Computed values

1. CdCl2 (P42/mnm): r²SCAN+rVV10 volume 25.0 Å³/atom; vs experiment: CdCl2 (R-3m): volume 24.94 Å³/atom (diffraction)
2. Co5Ga4Ge (C2/m): r2SCAN net moment 0.00 μB/atom
3. ScInSe2 (P63/mmc), (0001) surface: r2SCAN (remark: may be polar) surface energy 0.52 J/m2
4. germanium disulfide (P2₁/m): the study of doping limits (r²SCAN+rVV10, against HSE06's band edges) n-type doping limit below the conduction-band bottom -1.51 eV
5. KYMgCdSe₂S₂ (R3m): r2SCAN bulk modulus 47 GPa
6. PbVO4 (Pnnm): r²SCAN+U volume 15.9 Å³/atom
7. CaCo₂O₄ (I4₁/a): a search for hops corrected in HSE06 (with a learned potential, which alone relaxed some or all structures) (remark: here with no correction for the supercell's size) migration barrier for interstitial Cu along the easiest path, by HSE06 0.56 eV
8. Rb₇BaSbTe₃ (Immm): HSE06 calculated band gap 1.43 eV
9. BaNi₃O₇ (R3̄), (0001) surface, slab: large: learned potential, on a structure that it relaxed and DFT didn't adsorption energy of OH by a learned potential, on a structure that it relaxed and DFT didn't 1.67 eV
10. LiMg₂InTe₄ (Pmn2₁), (2 3 0) surface: r²SCAN+rVV10 surface energy 0.41 J/m2
11. BaCdO₂ (P3₂21): r2SCAN volume 19.6 Å³/atom; vs experiment: BaCdO2 (Pnma): volume 16.86 Å³/atom (diffraction)
12. LaNi₃ (R3̄m), (011̄5) surface: r²SCAN+rVV10 work function 2.99 eV
13. copper aluminum oxide (P4₁2₁2): HSE06 calculated band gap 2.98 eV
14. SrLa₂Cu₂ZnTe₃Se₃ (Cm), (1 3 1) surface: r²SCAN+rVV10 (remark: may be polar) surface energy 0.57 J/m2
15. Be₄₉C₁₇N₁₀ (Cm): HSE06 calculated band gap 1.87 eV
16. Na₂Mo₃S₄ (P1̄): HSE06 calculated band gap 2.07 eV
17. Ag₂ZnSnTe₂S₂ (Fmm2): HSE06 calculated least direct gap 0.31 eV, calculated band gap with spin-orbit coupling 0.23 eV
18. beta-NaFeO2-type lithium iron(III) oxide: HSE06 largest atomic moment 3.75 μB, magnetisation 0.00 T, lead of parallel spins over the best other order -252.8 meV per magnetic atom; vs experiment: LiFeO2 (tetragonal, I41/amd): ordered moment 4.5 μB (for Fe, 77 K)
19. Cs₃Ti₁₀O₁₀N₅ (C2/m): r2SCAN net moment 0.00 μB/atom
20. Na₂HfGeO₅ (P2₁2₁2₁): r²SCAN+rVV10 bulk modulus 103 GPa
21. Ba₄AgSbTe₂ (I4/mmm): a learned potential, on a structure that the potential relaxed and DFT didn't volume by a learned potential, on a structure that it relaxed and DFT didn't 42.19 Å³ per atom, formation energy by a learned potential, on a structure that it relaxed and DFT didn't -1.378 eV per atom, energy above rivals by a learned potential, on a structure that it relaxed and DFT didn't 116 meV per atom
22. RhAsSe (P2₁3): r2SCAN energy of formation -0.67 eV/atom
23. CuZr₂N₂S₂ (P2/m): PBEsol bulk modulus 116 GPa
24. Mn9Ga8S20 (P3m1): r2SCAN energy of formation -0.90 eV/atom